Computed values

r²SCAN+D3(BJ)-ATM gives orthorhombic TiRhPdCu in Pmmm a volume per atom of 13.6 Å^3/atom.
GGA-PBEsol predicts that tetragonal Sc2GaAlN4 in P4/mmm (at 2.5 GPa) has a volume per atom of 10.0 Å^3/atom.
r²SCAN+SOC predicts that rhombohedral LaLiSTe in R-3m (+0.75% biaxial strain in the (10-10) plane) has a volume per atom of 28.1 Å^3/atom.
optB88-vdW predicts that delafossite PdCoO2 in R-3m (-0.8% biaxial strain in the (10-10) plane) has a volume per atom of 10.5 Å^3/atom.
r²SCAN gives monoclinic Cd2Hg3STe4 in Cm (-2.4% uniaxial strain along [010]) a volume per atom of 33.0 Å^3/atom.
HSE06+D3(BJ) gives trigonal HfSeTe in P3m1 (at 1.5 GPa) a volume per atom of 24.9 Å^3/atom.
HSE predicts that rhombohedral KInC2O6 in R-3 has a volume per atom of 13.4 Å^3/atom.
PET-OMat-S (machine-learned potential) gives tetragonal AlPt5P in P4/mmm a volume per atom of 15.3 Å^3/atom.
SCAN+rVV10 predicts that rhombohedral KSmSe2 in R-3m (at 0.5 GPa) has a volume per atom of 29.6 Å^3/atom.
r²SCAN+rVV10 gives WMo3Se8 in P-6m2 (+0.75% uniaxial strain along [11-20]) a volume per atom of 20.7 Å^3/atom.
DFT-LDA gives trigonal SrHgAsH in P3m1 a volume per atom of 20.0 Å^3/atom.
r²SCAN gives tetragonal InB3P2Sb2 in P-4m2 a volume per atom of 18.1 Å^3/atom.
HSE predicts that rhombohedral BaSrAsI in R3m has a volume per atom of 39.2 Å^3/atom.
When unstrained SrC2 (I4/mmm) is measured, the volume is 19.09 Å³/atom (diffraction). LAK gives tetragonal SrC2 in I4/mmm (-3% biaxial strain in the (001) plane) a volume per atom of 18.3 Å^3/atom.
r²SCAN gives LaCu3Si in P4mm a volume per atom of 17.2 Å^3/atom.
SevenNet-0+D3(BJ) (machine-learned potential) gives monoclinic In2Ga2Se3Te in Cm (+1% biaxial strain in the (100) plane) a volume per atom of 28.8 Å^3/atom.
GGA-PBEsol gives tetragonal niobium digermanide in I4/mmm a volume per atom of 16.0 Å^3/atom.
rVV10 gives trigonal Pt4Se3S5 in P3m1 a volume per atom of 20.1 Å^3/atom.
PET-OMAD-S (machine-learned potential) gives orthorhombic Ga2AlP3 in Pmm2 a volume per atom of 20.2 Å^3/atom.
HSE gives cubic CdRhNiHg in F-43m a volume per atom of 15.8 Å^3/atom.
HSE gives GaAlN2 in I-42d (-2.25% biaxial strain in the (001) plane) a volume per atom of 10.6 Å^3/atom.
r²SCAN+SOC predicts that orthorhombic Rh5Sb3 in Cmmm has a volume per atom of 16.4 Å^3/atom.
GGA-PBEsol predicts that tetragonal NbRh2Cu in P4/mmm has a volume per atom of 13.8 Å^3/atom.
r²SCAN predicts that monoclinic BaSr2Cu3O6 in C2/m has a volume per atom of 13.8 Å^3/atom.